{"compound": "hafnium(IV) silicate", "space_group": "C2/c, No. 15", "system": "lattice fixed to that of GeSiO₄", "method": "HSE06@PBE", "computed band gap [eV]": 6.03, "measured": "unstrained HfSiO4 (amorphous): band gap = 6.0 eV"}
{"compound": "ZrTiSi4", "space_group": "Amm2", "system": "+0.5% uniaxial strain along [010]", "method": "PBE", "maximum first-shell bond length around titanium [Å]": 2.803, "mean transverse strain ε_trans [%]": -0.142}
{"compound": "In4SbAs3", "space_group": "P-43m", "method": "PBE+D3", "VRH shear modulus G [GPa]": 22.80, "E_Hill [GPa]": 59.27, "elastic stiffness coefficient c11 [GPa]": 69.64, "elastic stiffness coefficient c12 [GPa]": 39.15, "elastic stiffness coefficient c44 [GPa]": 29.86}
{"compound": "W4Nb3", "space_group": "C2/m", "method": "MACE-MPA-0 (machine-learned potential)", "remark": "without LO-TO splitting", "top zone-centre optical mode [cm-1]": 261}
{"compound": "Cu₂PbO₂", "space_group": "C2/c, No. 15", "system": "-2.25% biaxial strain parallel to (010), zero out-of-plane strain", "method": "HSE06", "computed direct band gap [eV]": 1.645, "measured": "unstrained Cu2PbO2 (C2/c): band gap = 1.7 eV (powder, optical measurement)"}
{"compound": "FeCoNi₂", "space_group": "Pmma, No. 51", "method": "PBE", "density of states N(E) averaged over approximately E_F ± 0.2 eV [states/eV per atom]": 0.695, "spin polarisation near the Fermi level [%]": -51.63, "max. atomic spin moment m_s [μ_B]": 2.725}
{"compound": "TaNbO₄", "space_group": "Cmmm, No. 65", "system": "at 2.5 GPa", "method": "PBE", "density of states N(E) averaged over approximately E_F ± 0.2 eV [states/eV per atom]": 0.501}
{"compound": "Ge₂SbGaTe₅", "space_group": "P3m1, No. 156", "system": "(0001)-plane biaxial strain: -2.4%", "method": "LDA", "remark": "doubtful", "density of states N(E) averaged over approximately E_F ± 0.2 eV [states/eV per atom]": 0.333}
{"compound": "TaCo", "space_group": "P-6m2, No. 187", "method": "r2SCAN", "density of states N(E) averaged over approximately E_F ± 0.2 eV [states/eV per atom]": 0.922, "average band velocity magnitude at E_F [10⁵ m/s]": 3.340, "spin polarisation near the Fermi level [%]": -26.84, "max. atomic spin moment m_s [μ_B]": 1.244}
{"compound": "BaSrOTe", "space_group": "P4/mmm", "method": "PBE", "VRH shear modulus G [GPa]": 24.71, "E_Hill [GPa]": 61.06, "elastic stiffness coefficient c11 [GPa]": 81.09, "elastic stiffness coefficient c12 [GPa]": 31.14, "elastic stiffness coefficient c13 [GPa]": 13.52}
{"compound": "vacancy-ordered double perovskite rubidium hexabromostannate(IV)", "space_group": "Fm-3m, No. 225", "system": "(110)-plane biaxial strain: +3%", "method": "PBEsol", "remark": "doubtful", "average high-frequency dielectric constant": 3.471, "static refractive index n(0) averaged over directions": 1.863}
{"compound": "Pd₂Ru₂GeSi", "space_group": "P-6m2, No. 187", "method": "PBEsol", "density of states N(E) averaged over approximately E_F ± 0.2 eV [states/eV per atom]": 0.721}